Computed values

optB88-vdW run on monoclinic Bi3SbSeTe5 (Pm), -2.4% uniaxial strain along [100], other dimensions held finished: calculated Eg = 0.2 eV
r2SCAN+D3(BJ) run on Pt2SnTe6 (P-3m1) finished: calculated Eg = 0.0 eV
DFT-HSE06 run on rhombohedral Al2PSb (R3m) finished: calculated Eg = 1.1 eV
HSE06+D3(BJ)-ATM run on SnSiO4 (I41md), on the lattice of SiGeO4 finished: calculated Eg = 6.4 eV
HSE03 run on monoclinic CeHfO4 (C2/c) finished: calculated Eg = 3.4 eV
mBJ run on cubic perovskite SrTiO3 finished: calculated Eg = 2.9 eV; vs observed: band gap 3.2 eV (bulk)
DFT-PBE run on tetragonal KNbO2S (P4mm), +4.5% biaxial strain in the (001) plane, other dimensions held finished: calculated Eg = 1.6 eV
PBE+rVV10L run on triclinic InGa3Al2P2As4 (P1) finished: calculated Eg = 1.0 eV
DFT-PBE run on hexagonal VNbCN (P-6m2) finished: calculated Eg = 0.0 eV
GW (G0W0@PBE) run on orthorhombic GaAl2BN4 (Pmm2) finished: calculated Eg = 4.0 eV
DFT-HSE06 run on tetragonal CdSnO2 (P4/nmm), on the lattice of ZnSnO2 finished: calculated Eg = 1.0 eV
DFT-HSE06 run on tetragonal Hf2Si2SeS (P4mm), +1.5% uniaxial strain along [001] finished: calculated Eg = 0.0 eV
DFT-PBE run on monoclinic Ga2PAs (Cm) finished: calculated Eg = 0.7 eV; vs observed: Ga2PAs (alloy, F-43m): band gap 2.0 eV (300 K)
DFT-PBEsol run on rhombohedral BiIn3O6 (R3), +1% biaxial strain in the (11-20) plane finished: calculated Eg = 1.7 eV
PW91 run on monoclinic ScGaAl2N4 (Cm) finished: calculated Eg = 3.0 eV
DFT-PBEsol run on hexagonal BaPt5 (P6/mmm), -1.5% biaxial strain in the (0001) plane finished: calculated Eg = 0.0 eV
HSE06@PBE run on tetragonal MgZn2O3 (I-4m2), +1% biaxial strain in the (100) plane, other dimensions held finished: calculated Eg = 3.2 eV; vs observed: MgZn2O3 (alloy, P63mc): band gap 3.99 eV (film, optical transmission)
PBE+D3 run on rhombohedral BaSrF2I2 (R-3m) finished: calculated Eg = 2.5 eV
DFT (LDA) run on tetragonal Ba3GeO5 (I4/mcm) (remark: doubtful) finished: calculated Eg = 3.0 eV
HSEsol run on TiSiC2 (Cm), +0.8% biaxial strain in the (001) plane finished: calculated Eg = 1.6 eV
DFT-PBE run on orthorhombic PdNiGe2 (Pmn2_1), -1.6% biaxial strain in the (010) plane finished: calculated Eg = 0.0 eV
DFT-PBE run on rhombohedral Sc3In2N5 (R-3m) finished: calculated Eg = 0.7 eV
DFT-r2SCAN run on monoclinic CaSn2CdO4 (Pm) finished: calculated Eg = 1.1 eV
RPBE run on monoclinic Al7P3As4 (C2), +2% biaxial strain in the (001) plane finished: calculated Eg = 1.4 eV